compound & space group & system & theory & remark & calculated band gap E_g [eV] & lab value \\
\hline
AlGe & P-1 & - & MS0 & - & 0.00 & - \\
B2NP & Pmn21 & [100], [010] shear strain component = +1.8% & LDA & - & 0.16 & - \\
NaInTe2 & I4/mcm & - & HSE06 & - & 1.29 & - \\
ordered Mg0.25Zn0.75Te & Pmm2 & - & DD-PBE0 & - & 2.28 & Mg0.25Zn0.75Te (alloy, F-43m): band gap = 2.4 eV (UV-vis-NIR transmittance) \\
cotunnite (PbCl2) & Pnma & - & HSE06 & - & 4.87 & band gap = 4.86 eV (orthorhombic, 5 K, from n=1 and n=2 excitons, assumed hydrogenic, exciton series) \\
ZrSe2 & R-3m & - & HSE06+D3(BJ) & - & 0.55 & ZrSe2 (1T, P-3m1): band gap = 1.2 eV \\
HfGe2 & Cmcm & - & HSEsol+SOC & - & 0.00 & band gap = 0 eV (a metal, no gap) \\
greenockite (CdS) & - & +0.5% axial strain in the [1-100] direction & r2SCAN & - & 1.61 & unstrained CdS (P63mc): band gap = 2.45 eV (298 K) \\
VNi5 & C2/m & +1.5% axial strain along [001] at fixed cross-section & OFR2 & - & 0.00 & - \\
ordered Mg0.5Cd0.5Se & Pmmn & - & LDA & - & 0.31 & - \\
GaGe5 & P-6m2 & - & HSE12s & - & 0.00 & - \\
CuSn2GaO4 & C2/m & +2% axial strain in the [001] direction & HSE06 & - & 2.04 & - \\
K3Rh3Te5Se & Cm & - & HSE06 & - & 1.11 & - \\
Pb4SnS3Te2 & Imm2 & - & r2SCAN & doubtful: the cells may differ in a second way, such as a distortion that only some of them made, so their differences needn't come from the stated change & 0.43 & - \\
CaBi2O6 & P-31m & - & mTASK & - & 2.41 & - \\
NiAuBi2 & P-3m1 & - & HSE06 & - & 0.00 & - \\